Calculated properties

HSE gives a substitutional Ta impurity at the Cu site (TaCu) in wurtzite-stannite Cu2MgS4Si (1 in 8) a computed largest gap near EF of 1.489 eV, a computed electronic gap between occupied and empty levels of 0.617 eV, a net magnetic moment of the simulation cell (spin only) of 2 Bohr magnetons and a maximum spin magnetic moment on a single atom of 0.801 Bohr magnetons. As measured, undoped Cu2MgS4Si (Pmn21) has an optical gap of 3.2 eV (at an unstated temperature, by diffuse reflectance).

GGA-PBEsol gives neutral N at an interstitial site (N_i) in TaW (space group P-1, #2) (32-atom cell) an electronic density of states near the Fermi level (within about 0.4 eV) of 0.573 states/eV per atom.

GGA-PBEsol gives CuTa2W (space group P4/mmm, #123) a c13 of 163.4 GPa, a c33 of 310.7 GPa, a c44 of 69.21 GPa, a Voigt-Reuss-Hill Poisson ratio ν_VRH of 0.355, a longitudinal acoustic velocity (polycrystalline average) of 4.451 km/s and a vt (polycrystal) of 2.109 km/s.

GGA-PBEsol predicts that AuBa2Mg (space group P4/mmm, #123) has a B0 of 25 GPa.

HSE predicts that a substitutional Li impurity at the Cu site (LiCu) (site 1 of 2) in enargite-type Cu3S4Sb (1 in 12) has an electronic density of states near the Fermi level (within about 0.4 eV) of 0.004 states/eV per atom.

GGA-PBEsol gives Se substituting for O in MgHOF (space group Pnma) (1 in 8) a substitutional energy of 5.11 eV.

r²SCAN gives the (100) surface plane of Ga2Mn5Zn (space group I4/mmm, #139) (5.6 Å film) (remark: doubtful) a surface energy γ of 1.32 J m⁻².

GGA-PBEsol predicts that the (100) surface plane of ThCr2Si2-type Fe2Ge2Tb (5.9 Å film) has a workfunction of 3.94 eV.

SCAN predicts that BiSSbSeTe (space group Cm, #8) (remark: doubtful: it includes the strain energy of another functional's geometry) has an E_form of -0.19 eV per atom.

GGA-PBEsol predicts that Ca2PdAu (space group Cmmm) has a B0 of 59 GPa.

r²SCAN predicts that the (10-11) surface plane of Ag2Pt (space group P-3m1, #164) (11.4 Å film) has a surface energy γ of 1.45 J m⁻².

r²SCAN predicts that GeS (space group Amm2) has an electronic density of states near the Fermi level (within about 0.4 eV) of 0.062 states/eV per atom.